Q: What does rev-vdW-DF2 give for α-tantalum hemicarbide?
A: The density of states within about 0.2 eV of the Fermi level is 0.242 states/eV per atom and the mean Fermi velocity is 4.222 10⁵ m/s.

Q: What does DFT (r2SCAN) give for Ti2CS (P63/mmc, hexagonal) (biaxial ε_∥ = +1%, (0001) plane)?
A: The density of states within about 0.2 eV of the Fermi level is 0.271 states/eV per atom, the energy relative to the unstrained cell is 3.098 meV/atom and the mean in-plane stress, positive in tension is 3.853 GPa.

Task: estimate the DFT (r2SCAN) result for rhombohedral antimony (+1% strain along [1-100], no Poisson relaxation) (remark: doubtful).
Answer: density of states within about 0.2 eV of the Fermi level 0.075 states/eV per atom

Q: What does DFT (LDA) give for fluorite-type PtGa2 (Fm-3m)?
A: The volume is 16.8 Å³/atom.
In the lab, it shows a volume of 17.21 Å³/atom (diffraction).